First-principles data

Sr2TlInI6 (R3), neutral I interstitial, 30-atom cell / DFT (PBEsol) / cell spin magnetic moment 0.983 Bohr magnetons / maximum local spin moment 0.271 Bohr magnetons
LaScNi4 (F-43m, No. 216) / r2SCAN meta-GGA / electronic DOS in a window of about ±0.4 eV centered on the Fermi energy 0.659 states/eV per atom
Ti3Te2 (I4/mmm), neutral Te-on-Ti antisite (9-fold site), 45-atom cell / HSE12s / electronic DOS in a window of about ±0.4 eV centered on the Fermi energy 0.512 states/eV per atom
Au7Cu2 (P-62m) / r2SCAN meta-GGA / lattice parameter a 7.811 Å / lattice parameter c 2.799 Å
CaPtAs (P-6m2, No. 187) / sX-LDA (remark: doubtful) / electronic DOS in a window of about ±0.4 eV centered on the Fermi energy 0.307 states/eV per atom
In2AlAs3 (Cmc21, No. 36) / MACE-MPA-0 (machine-learned potential) / formation enthalpy -0.3 eV per atom
cobalt distannide (CoSn2) (I4/mcm, No. 140), (100)-oriented surface, slab thickness = 9.4 Å / r2SCAN meta-GGA / electronic DOS in a window of about ±0.2 eV centered on the Fermi energy 0.672 states/eV per atom
fergusonite yttrium orthoniobate, aluminum dopant on a niobium site, 1 out of 4 / vdW-DF2 / cell spin magnetic moment 2 Bohr magnetons / maximum local spin moment 0.495 Bohr magnetons
PdAuAgIn2 (P3m1) / r2SCAN-L / electronic DOS in a window of about ±0.4 eV centered on the Fermi energy 0.390 states/eV per atom
ScHfP2 (I41/amd), (110) surface, 5.5 Å film / HSE06 hybrid DFT / workfunction 3.9 eV
Ti2Ni3Si4 (110) surface (Cmce, No. 64), slab thickness = 4.7 Å / WC / workfunction 4.5 eV
CsCl-type PdAl, germanium dopant on a palladium site, 1 out of 16 / DFT (PBEsol) / electronic DOS in a window of about ±0.4 eV centered on the Fermi energy 0.302 states/eV per atom
Fe2ZnAl (P4/mmm, No. 123) / HSE12s / electronic DOS in a window of about ±0.4 eV centered on the Fermi energy 0.268 states/eV per atom / spin polarisation near the Fermi level -33.45 % / maximum local spin moment 3.165 Bohr magnetons
Co5Ga4Ge (P4/mmm, No. 123) / MACE-MPA-0 (machine-learned potential) / formation enthalpy -0.2 eV per atom
SrGaBi (Pnma, No. 62), neutral gallium-on-bismuth antisite defect, supercell size: 24 atoms, reference: pure elements / r2SCAN meta-GGA / formation energy E_f 1.3 eV
NiCu (P63/mmc, No. 194) / PBEsol+DMFT / largest long-lived d-shell local moment in the paramagnetic state 0.243 Bohr magnetons / max. d-shell μ_inst 1.000 Bohr magnetons / effective mass enhancement 1.967
copper zinc tin sulphide (Cu2ZnSnS4) (I-4, No. 82), carbon dopant on a sulfur site, 1 out of 16 / PET-OMat-S (machine-learned potential) / substitutional energy 4.0 eV
PtIn6 (P4/mmm, No. 123), palladium dopant on a platinum site, 1 out of 4 / r2SCAN meta-GGA / substitutional energy 0.2 eV
Ta2Si (I4/mcm), Al substituting for Ta, 1 in 16 / HSE06 hybrid DFT / electronic DOS in a window of about ±0.4 eV centered on the Fermi energy 0.409 states/eV per atom
Sr4BiP2 (I-42d, No. 122), silicon dopant on a bismuth site, 1 out of 4 / r2SCAN+rVV10 / electronic DOS in a window of about ±0.4 eV centered on the Fermi energy 0.710 states/eV per atom
VPd3Cu2 (P4/mmm), (110) surface, 11.6 Å film / HSE06 hybrid DFT / electronic DOS in a window of about ±0.2 eV centered on the Fermi energy 0.469 states/eV per atom
NbMoPt2Al4 (Pmm2, No. 25), neutral platinum monovacancy (next to 6 Al, 2 Mo, 2 Nb and 2 Pt), supercell size: 32 atoms, reference: pure elements / r2SCAN meta-GGA / formation energy E_f 1.5 eV
InGa2Sb3 (Cmc21, No. 36) / HISS+SOC / computed min. direct gap 0.497 eV
Mg2Sn2P3As (C2) / HSE06 hybrid DFT / computed largest E_g near the Fermi energy 1.894 eV / computed occupied-unoccupied gap 1.894 eV
Ca2AsH (P4/nmm, No. 129) / HSE06 hybrid DFT / computed band-gap energy 1.5 eV
BaCu2Se2 (11-20) surface (P-3m1, No. 164), slab thickness = 4.2 Å / r2SCAN meta-GGA / computed band-gap energy 1.4 eV [experimental value: bulk BaCu2Se2 (Pnma): band gap = 1.63 eV (diffuse reflectance)]
ZrMoGe (Pnma), (001) surface, 16.6 Å film / HSE06 hybrid DFT (remark: doubtful: it includes the strain energy of another functional's geometry) / surface energy σ 2.4 J/m2
TiV4Cr (C2/m), (010) surface, 4.1 Å film / HSE06 hybrid DFT / workfunction 4.4 eV
Pd4Ni4SnGe3 (Fmm2, No. 42) / HSE06 hybrid DFT / computed band-gap energy 0.0 eV
SrCa2Te3 (010) surface (Immm, No. 71), slab thickness = 6.4 Å / HSE06 hybrid DFT / ionization potential (IP) 5.3 eV
YScCu (100) surface (P4/nmm, No. 129), slab thickness = 11.1 Å / DFT (PBEsol) / surface energy σ 1.3 J/m2
PdTeI (001) surface (P42/mmc, No. 131), slab thickness = 11.2 Å / HSE12 (remark: doubtful: it includes the strain energy of another functional's geometry) / surface energy σ 0.1 J/m2